{"compound": "HoNbBS", "space_group": "P6₃mc, hexagonal", "method": "GGA-PBE", "V/N [Å³ per atom]": 17}
{"compound": "CuTaO3", "space_group": "R-3c", "method": "r²SCAN+rVV10", "V/N [Å³ per atom]": 11}
{"compound": "Sc₂Ir₅B₃", "space_group": "P4/mbm, tetragonal", "method": "GGA-PBE", "V/N [Å³ per atom]": 13}
{"compound": "Ba2YFe3O8", "space_group": "P4/mmm", "method": "r²SCAN+U", "V/N [Å³ per atom]": 13}
{"compound": "YCo₅", "space_group": "P6/mmm, hexagonal", "expt.": "volume 14.06 Å³/atom (diffraction)", "method": "r²SCAN", "V/N [Å³ per atom]": 14}
{"compound": "PdF₄", "space_group": "R3̄, rhombohedral", "expt.": "PdF4 (Fdd2): volume 12.57 Å³/atom (diffraction)", "method": "r²SCAN", "V/N [Å³ per atom]": 13}
{"compound": "Ni₁₁Fe₄S₁₆", "space_group": "P3m1, trigonal", "method": "r²SCAN", "V/N [Å³ per atom]": 15}
{"compound": "YOs₂", "space_group": "Fd3̄m, cubic", "method": "r²SCAN", "V/N [Å³ per atom]": 18}
{"compound": "CaRh", "space_group": "Pm3̄m, cubic", "method": "r²SCAN", "V/N [Å³ per atom]": 20}
{"compound": "NaLaOs₄P₄", "space_group": "P4/mmm, tetragonal", "method": "r²SCAN+rVV10", "V/N [Å³ per atom]": 17}
{"compound": "Be2MnO4", "space_group": "Cmmm", "method": "r²SCAN+U", "V/N [Å³ per atom]": 8}
{"compound": "Mg₃Fe₃O₈", "space_group": "C2/m, monoclinic", "method": "r²SCAN+U", "V/N [Å³ per atom]": 10}